Simulation summary

Q: What does PBE0 give for Cs1 Sb1 Te2 (R3m, No. 160)?
A: The volume per atom is 39.2 Å³ per atom.

Task: estimate the MACE-MPA-0 (machine-learned potential) result for N1 Sc1 Zr2 (P6₃/mmc, No. 194).
Answer: volume per atom 18.6 Å³ per atom

In the lab, unstrained PdS (P42/m) shows a volume of 17.08 Å³/atom (diffraction).
Q: What does PBEsol give for vysotskite (palladium sulfide) (uniaxial strain ∥ [100]: +2.4%)?
A: The volume per atom is 17.0 Å³ per atom.

Task: estimate the PET-OMAD-S (machine-learned potential) result for Na2 S3 Sb2 Se1 (Pm, No. 6).
Answer: volume per atom 23.1 Å³ per atom

Task: estimate the PBEsol result for Fe5 Ni1 Pd3 Pt1 (P4mm, No. 99).
Answer: volume per atom 12.8 Å³ per atom

Q: What does SevenNet-l3i5 (machine-learned potential) give for Ba2 F1 In1 O3 (P4/nmm, No. 129)?
A: The volume per atom is 18.1 Å³ per atom.

As measured, CH6N3O4Re (P-1) at ambient pressure has a volume of 10.30 Å³/atom (100 K, diffraction).
Q: What does rVV10 give for CH₆N₃O₄Re (P1̄, No. 2) (at a pressure of 2 GPa)?
A: The volume per atom is 9.4 Å³ per atom.

Experimentally, ZrS (P4/nmm) has a volume of 19.88 Å³/atom (diffraction).
Q: What does MS0 give for NaCl-type zirconium monosulfide?
A: The volume per atom is 17.8 Å³ per atom.

Task: estimate the PBE+U result for DyGdNi2 (Pm).
Answer: volume per atom 20.2 Å³ per atom

Experiment gives ZnTe (F-43m) at ambient pressure a volume of 28.22 Å³/atom (diffraction).
Q: What does SevenNet-l3i5 (machine-learned potential) give for ZnTe (P6422) (at 2 GPa)?
A: The volume per atom is 25.7 Å³ per atom.

When KNbO3 (P4mm) is measured, the volume is 12.98 Å³/atom (diffraction).
Task: estimate the HSE06 result for tetragonal potassium niobate.
Answer: volume per atom 12.9 Å³ per atom

Task: estimate the PBEsol+D3(BJ) result for Cu2HgSnS4 (I-42m).
Answer: volume per atom 20.6 Å³ per atom

When unstrained PdCu3 (Pm-3m) is measured, the volume is 12.56 Å³/atom (diffraction).
Task: estimate the PET-OMAD-S (machine-learned potential) result for Cu3Au-type PdCu₃ (uniaxial strain ∥ [001]: -1%).
Answer: volume per atom 12.2 Å³ per atom

Task: estimate the PET-MAD-S 1.6 (machine-learned potential) result for Bi1 K1 Na2 (Pmmn, No. 59).
Answer: volume per atom 35.2 Å³ per atom

Task: estimate the GFN1-xTB (tight binding) result for GaAl4SbAs4 (Imm2).
Answer: volume per atom 22.9 Å³ per atom

Q: What does MACE-MPA-0 (machine-learned potential) give for MgCd2Zn2O5 (I-4m2)?
A: The volume per atom is 14.1 Å³ per atom.

Task: estimate the MACE-MPA-0 (machine-learned potential) result for Ta3NbW2Ag2 (Pmm2) (at 12 GPa).
Answer: volume per atom 16.5 Å³ per atom

Task: estimate the PET-OMAD-S (machine-learned potential) result for Ca1 F4 Sr1 (P4/mmm, No. 123) (-2% (001) biaxial strain).
Answer: volume per atom 14.2 Å³ per atom

Q: What does SevenNet-l3i5 (machine-learned potential) give for Pb3 S4 Sr1 Te4 Zr2 (Amm2, No. 38)?
A: The volume per atom is 29.8 Å³ per atom.

Task: estimate the rev-vdW-DF2 result for As1 S2 (C2, No. 5) (remark: doubtful: it relaxed to a cell whose proportions differ from the given one's by over 8%).
Answer: volume per atom 22.2 Å³ per atom

Task: estimate the HSE06 result for Fe1 Mn5 (Cm, No. 8) (-0.8% (100) biaxial strain).
Answer: volume per atom 10.1 Å³ per atom

Q: What does PET-OMat-S (machine-learned potential) give for CuAuIn (Imma)?
A: The volume per atom is 19.7 Å³ per atom.

Measurements on CuO (C2/c) find a volume of 10.13 Å³/atom (diffraction).
Task: estimate the rev-vdW-DF2 result for cupric oxide (CuO) (Cmce, No. 64) (optimized starting from the Cmc2_1 phase).
Answer: volume per atom 10.3 Å³ per atom

Task: estimate the rev-vdW-DF2 result for SrGe2P2 (R-3m) (+1.5% uniaxial strain along [0001]).
Answer: volume per atom 22.5 Å³ per atom

Task: estimate the PBEsol result for PdPt5 (C2/m) (-0.75% uniaxial strain along [010]).
Answer: volume per atom 14.9 Å³ per atom

Q: What does rVV10 give for S1 Se3 V2 (Pmm2, No. 25)?
A: The volume per atom is 20.3 Å³ per atom.

Q: What does SevenNet-0 (machine-learned potential) give for As3 F3 Ga4 (Cm, No. 8)?
A: The volume per atom is 20.0 Å³ per atom.

Q: What does r2SCAN give for F1 Mn1 N1 (Pmn2₁, No. 31) (at a pressure of 4 GPa)?
A: The volume per atom is 9.7 Å³ per atom.

Task: estimate the EAM (force field) result for CoPd4Ni2Fe (P4mm).
Answer: volume per atom 13.2 Å³ per atom

Task: estimate the PET-OMat-S+D3(BJ) (machine-learned potential) result for Cd5 Hg3 S8 (P3m1, No. 156) (+0.8% (112̄0) biaxial strain).
Answer: volume per atom 25.7 Å³ per atom

Task: estimate the PBEsol result for Cl6 Mg2 Pb1 (P3̄1m, No. 162) (+3% (0001) biaxial strain).
Answer: volume per atom 25.2 Å³ per atom

Q: What does PBEsol give for Mn1 Ni4 Pt1 Ru2 (P4/mmm, No. 123)?
A: The volume per atom is 11.9 Å³ per atom.